Calculated properties

## CdAg₂Cl₄ in C2/m
MACE-MPA-0 (machine-learned potential) results
average volume per atom: 26.5 Å³/atom

## MgGa₂Se₄ (magnesium gallium selenide) in P-42m
PET-OMat-S (machine-learned potential) results
average volume per atom: 26.2 Å³/atom

## In₅Te₆ in C2/m
PET-OMAD-S (machine-learned potential) results
average volume per atom: 30.0 Å³/atom

## half-Heusler NiMnSb in F-43m, +0.75% biaxial strain in the (001) plane
DFT (LDA) results
average volume per atom: 16.1 Å³/atom
experiment: unstrained NiMnSb (F-43m): volume = 17.29 Å³/atom (diffraction)